DFT results

compound & symmetry & system & method & remark & result & expt. \\
\hline
Ba3Au2Zn2P4 & P-3m1 & Ag substituting for Zn, 1 in 8 & LDA & - & DOS near E$_{F}$ (about ±0.4 eV) 0.127 states/eV per atom & - \\
trigonal ScInSnF$_{6}$ (scandium indium tin fluoride) & P3 & - & rVV10 & without LO-TO splitting & highest-frequency Γ mode without LO–TO splitting 477 cm^-1 & - \\
BaSr2CaSe4 & P2/m & Sb substituting for Se (next to 2 Ba, 1 Ca and 3 Sr), 1 in 16 & PBEsol & - & substitution energy E$_{sub}$ 3.48 eV & - \\
monoclinic Ti$_{3}$C$_{2}$O & C2/m & Mo$_{\mathrm{Ti}}$ (site 1 of 2), 1 of 18 replaced & PET-MAD-S 1.6 (machine-learned potential) & - & substitution energy E$_{sub}$ 2.34 eV & - \\
Cs2AgAuCl2Br4 & I4/mmm & - & PBEsol & - & atomic volume 31.4 Å^3/atom & - \\
Ta5W4Pt & P4/mmm & (110) surface, 4.6 Å film & r²SCAN & - & DOS near E$_{F}$ (about ±0.2 eV) 1.065 states/eV per atom & - \\
monoclinic Mg$_{2}$Si$_{2}$P$_{3}$As & C2 & - & HSE06 & - & calculated max. energy gap near E$_{F}$ 1.964 eV; calculated gap between the highest occupied and lowest unoccupied levels 1.964 eV & - \\
trigonal MgAgCl$_{3}$ (magnesium silver chloride) & P$\bar{3}$1m & (10$\bar{1}$0) surface, 5.7 Å thick film & PBEsol & - & surface formation energy 0.30 J/m² & - \\
monoclinic Ag$_{2}$AuGaF$_{6}$ (silver gold gallium fluoride) & C2/m & (010) surface, 4.3 Å thick film & HSE06 & - & calculated energy gap 3.48 eV & - \\
trigonal WCoGe (tungsten cobalt germanide) & P31m & As$_{\mathrm{Ge}}$ (9-fold site), 1 of 9 replaced & r²SCAN & - & substitution energy E$_{sub}$ -0.15 eV & - \\
tetragonal MnFeCu$_{2}$Te$_{4}$ (manganese iron copper telluride) & P$\bar{4}$2m & - & WC & not the ground state & atomic volume 23.1 Å^3/atom & - \\
ZrTa2SiC4 & P3m1 & (11-20) surface, 6.7 Å film & r²SCAN & doubtful: it includes the strain energy of another functional's geometry & surface formation energy 1.74 J/m² & - \\
monoclinic Sr$_{2}$CaAg$_{2}$Al$_{7}$ intermetallic & C2/m & V$_{\mathrm{Sr}}^{0}$, 36-atom host supercell & HSE12s & - & DOS near E$_{F}$ (about ±0.4 eV) 0.366 states/eV per atom & - \\
tetragonal WRu$_{3}$Al$_{2}$ intermetallic & P4/mmm & (101) surface, 11.4 Å thick film & HSE06 & - & calculated energy gap 0.00 eV & - \\
monoclinic In$_{5}$GaSb$_{6}$ (indium gallium antimonide) & C2 & (100) surface, 6.8 Å thick film & r2SCAN+D4 & - & surface formation energy 0.56 J/m² & - \\
trigonal La$_{2}$Pd$_{6}$Sn intermetallic & P$\bar{3}$ & Pd$_{\mathrm{i}}^{0}$, 27-atom host supercell, chemical potentials taken from the elemental phases & r2SCAN+SOC & doubtful: it includes the strain energy of another functional's geometry & formation energy 0.94 eV & - \\
rhombohedral SnGe$_{6}$ (tin germanide) & R$\bar{3}$m & Ge$_{\mathrm{Sn}}^{0}$, 42-atom host supercell & EV93 & - & DOS near E$_{F}$ (about ±0.4 eV) 0.034 states/eV per atom & - \\
Ir$_{4}$Co$_{5}$ intermetallic & - & film, in (110) orientation,, around 11 Å thick, {100} surface in the parent cubic setting, substitutional Rh on the outermost Co sites & PBEsol & - & DOS near E$_{F}$ (about ±0.2 eV) 1.349 states/eV per atom; degree of spin polarisation around E$_{F}$ -7.12 %; highest spin moment of any atom 1.306 Bohr magnetons & - \\
Ag4S4SeTe & Cm & - & PET-OMat-S (machine-learned potential) & doubtful: the cell and its end members may not have kept one structure & alloy formation enthalpy from the I4/m parent compounds Ag$_{4}$TeSe$_{5}$ and Ag$_{4}$TeS$_{5}$ 1.957 meV per atom & - \\
orthorhombic YCoAl$_{2}$ intermetallic & Cmcm & (001) surface, 10.5 Å thick film & r2SCAN+rVV10+SOC & doubtful: it includes the strain energy of another functional's geometry & surface formation energy 1.84 J/m² & - \\
orthorhombic TiTaO$_{4}$ (titanium tantalum oxide) & Cmm2 & Pt$_{\mathrm{Ti}}$ (site 2 of 3), 1 of 6 replaced & BEEF-vdW & - & DOS near E$_{F}$ (about ±0.4 eV) 0.323 states/eV per atom; degree of spin polarisation around E$_{F}$ 48.22 %; net spin magnetisation per cell 3.596 Bohr magnetons; highest spin moment of any atom 0.717 Bohr magnetons & - \\
tetragonal HfNbTi$_{3}$C$_{5}$ (hafnium niobium titanium carbide) & I4mm & (110) surface, 8.8 Å thick film & PBEsol & - & electron work function 4.08 eV & - \\
trigonal AuCuInSn$_{3}$ intermetallic & P3m1 & V$_{\mathrm{In}}^{0}$ (next to 1 Au, 1 Cu and 6 Sn), 36-atom host supercell & r²SCAN & - & DOS near E$_{F}$ (about ±0.4 eV) 0.384 states/eV per atom & - \\
monoclinic SnCdAsSb & Cc & Zn$_{\mathrm{Cd}}$, 1 of 8 replaced & HSE06 & - & calculated gap between the highest occupied and lowest unoccupied levels 0.185 eV & - \\
cubic MnRuCoSi (manganese ruthenium cobalt silicide) & F$\bar{4}$3m & - & PBEsol & - & magnetization M 1.00 μB/atom & MnRuCoSi (alloy, Fm-3m): saturation moment per atom = 0.98 μB (3 K, vibrating sample magnetometry) \\
cubic Cs$_{2}$NaScH$_{6}$ (cesium sodium scandium hydride) & Fm$\bar{3}$m & (110) surface, 6.3 Å thick film & PET-MAD-S 1.6 (machine-learned potential) & - & surface formation energy 0.38 J/m² & - \\
AlMo$_{2}$TiC$_{2}$ MAX phase & - & Re$_{\mathrm{Mo}}$, 1 of 16 replaced & SOGGA & doubtful: it includes the strain energy of another functional's geometry & substitution energy E$_{sub}$ 0.50 eV & - \\
tetragonal RhNi$_{2}$Zn$_{3}$ intermetallic & P4/mmm & (101) surface, 5.5 Å thick film & AM05 & - & DOS near E$_{F}$ (about ±0.2 eV) 0.723 states/eV per atom & - \\
cubic ZrRuFeSn intermetallic & F$\bar{4}$3m & (110) surface, 4.4 Å thick film & HSE06 & - & magnetization M 0.52 μB/atom & - \\
Cd8S2Se5Te & Cm & - & HSE06 & - & calculated max. energy gap near E$_{F}$ 1.156 eV; calculated gap between the highest occupied and lowest unoccupied levels 1.156 eV & - \\
orthorhombic ordered CoAs$_{0.25}$Sb$_{0.75}$ & Pmm2 & P$_{\mathrm{As}}$, 1 of 4 replaced & PBEsol & - & substitution energy E$_{sub}$ -0.33 eV & - \\
double perovskite Sr2AlTaO6 & Fm-3m & Bi substituting for Ta, 1 in 4 & HSE06 & doubtful: it includes the strain energy of another functional's geometry & substitution energy E$_{sub}$ 9.19 eV & - \\